Computed values

- gadolinium manganese silicide (GdMnSi) in P4/nmm, tetragonal, As_{Si} defect, 1/8 substitution: PBEsol lattice constant a 3.895 Å, lattice constant c 7.090 Å, mean distance from the doped site to its 4 nearest neighbours 2.455 Å, change in volume per atom 0.018 %
- C1 Ge1 Hf3 N1 in P-3m1, trigonal, O_{N} defect, dopant: O, 12.5%: r2SCAN lattice constant a 3.249 Å, lattice constant c 18.80 Å, mean distance from the doped site to its 6 nearest neighbours 2.335 Å, change in volume per atom 0.091 %
- SrAg2Si2 in I4/mmm, La substituting for Sr, 1 in 5: r2SCAN lattice constant a 4.368 Å, lattice constant c 10.54 Å, mean distance from the doped site to its 16 nearest neighbours 3.354 Å, change in volume per atom -0.465 %
- intermetallic SrCuGa2Al in I-4m2, tetragonal, Au_{Cu} defect, 1/5 substitution: r2SCAN lattice constant a 4.262 Å, lattice constant c 10.96 Å, mean distance from the doped site to its 4 nearest neighbours 2.663 Å, change in volume per atom 1.019 %
- YSc4In2N7 in C2/m, Hf substituting for Sc (site 2 of 2), 1 in 8: r2SCAN lattice constant a 10.69 Å, lattice constant b 3.264 Å, lattice constant c 9.860 Å, mean distance from the doped site to its 6 nearest neighbours 2.240 Å, change in volume per atom 0.070 %
- intermetallic Ta2MoZn in P4/mmm, tetragonal: r2SCAN lattice constant a 3.272 Å, lattice constant c 6.094 Å
- tin platinum selenide (SnPtSe4) in P-3m1, trigonal, W_{Sn} defect, 1/4 substitution: r2SCAN+rVV10 lattice constant a 3.788 Å, lattice constant c 11.14 Å, mean distance from the doped site to its 6 nearest neighbours 2.539 Å, change in volume per atom -3.487 %
- As2 Mn3 O2 Sr2 in I4/mmm, tetragonal: PBEsol lattice constant a 3.899 Å, lattice constant c 18.43 Å, density 6.188 g/cm³, mean distance to the nearest neighbour 2.285 Å, shortest distance between two atoms 1.949 Å; vs experiment: a = 4.131, c = 18.738 Å (4 K, neutron powder diffraction)
- α-MoB2 in P6/mmm, hexagonal, Cu_{Mo} defect, dopant: Cu, 12.5%: r2SCAN lattice constant a 3.035 Å, lattice constant c 3.266 Å, mean distance from the doped site to its 12 nearest neighbours 2.379 Å, change in volume per atom -0.605 %
- CsCl2 in I4/mmm: HSE06 lattice constant a 4.877 Å, lattice constant c 21.63 Å
- As1 Sb3 Sn2 Zn2 in C2, monoclinic, Pb_{Sn} defect, 1/8 substitution: r2SCAN lattice constant a 13.88 Å, lattice constant b 6.231 Å, lattice constant c 6.218 Å, mean distance from the doped site to its 4 nearest neighbours 2.858 Å, change in volume per atom 0.710 %
- intermetallic ScMn4Al8 in C2/m, monoclinic, Zn_{Al} defect (12-fold site), 1/16 substitution: r2SCAN lattice constant a 9.902 Å, lattice constant b 8.674 Å, lattice constant c 4.842 Å, mean distance from the doped site to its 12 nearest neighbours 2.689 Å, change in volume per atom -0.212 %